Simulation summary

GGA-PBE gives rhombohedral Li₂NiMn₃O₈ (R3̄m) (-0.5% biaxial strain in the (0001) plane) (remark: not the ground state) a net spin moment of 0.78 μB/atom. In the lab, unstrained LiNi0.5Mn1.5O4 (cation-ordered cubic spinel, P4332) shows a saturation moment per atom of 0.4571 μB (powder, 2 K, VSM magnetization isotherm).

GGA-PBEsol predicts that orthorhombic MnFe₂Ni₉ (Cmmm) (-1% biaxial strain in the (001) plane) has a net spin moment of 1.19 μB/atom.

r2SCAN+rVV10 gives triclinic CuMnO₂ (P1̄) (at 4.5 GPa) a net spin moment of 0.00 μB/atom.

PBE+U gives tetragonal Cs₃MnCu₂F₉ (P4/mmm) a net spin moment of 0.20 μB/atom.

AM05+U predicts that VCuBr2F (P2/m) has a net spin moment of 0.60 μB/atom.

PBE+U predicts that Zn2VP2O9 (I4cm) has a net spin moment of 0.07 μB/atom.

GGA-PBE predicts that tetragonal PtNi₂ (I4/mmm) (+1.6% uniaxial strain along [110]) has a net spin moment of 0.55 μB/atom.

rSCAN predicts that monoclinic copper(II) stannate (C2/m) has a net spin moment of 0.20 μB/atom.

PBE+U gives GdMn4In4Al4 (I4/mmm) a net spin moment of 0.19 μB/atom.

GGA-PBE gives hexagonal Co₅Pd₃ (P6̄m2) (+0.5% uniaxial strain along [0001]) a net spin moment of 1.19 μB/atom.

r²SCAN gives Cr8AgO13 (R-3) a net spin moment of 1.04 μB/atom.

WC gives trigonal TiYAl₂O₆ (P3̄m1) (+4.5% shear strain between [1-100] and [0001]) a net spin moment of 0.10 μB/atom.